AlScTa2O8 in P2, P = 8 GPa
functional: LDA
volume per atom: 10.1 Å^3/atom

InGa2P3 in P3m1, +0.5% biaxial strain in the (0001) plane
functional: PET-OMAD-S (machine-learned potential)
volume per atom: 22.0 Å^3/atom

Ba3SrSi8 in R32, -0.8% biaxial strain in the (11-20) plane
functional: PBEsol
volume per atom: 23.9 Å^3/atom

wurtzite ZnSe in P6_3mc
functional: PBEsol
volume per atom: 22.4 Å^3/atom
observed: volume = 22.39 Å³/atom (diffraction)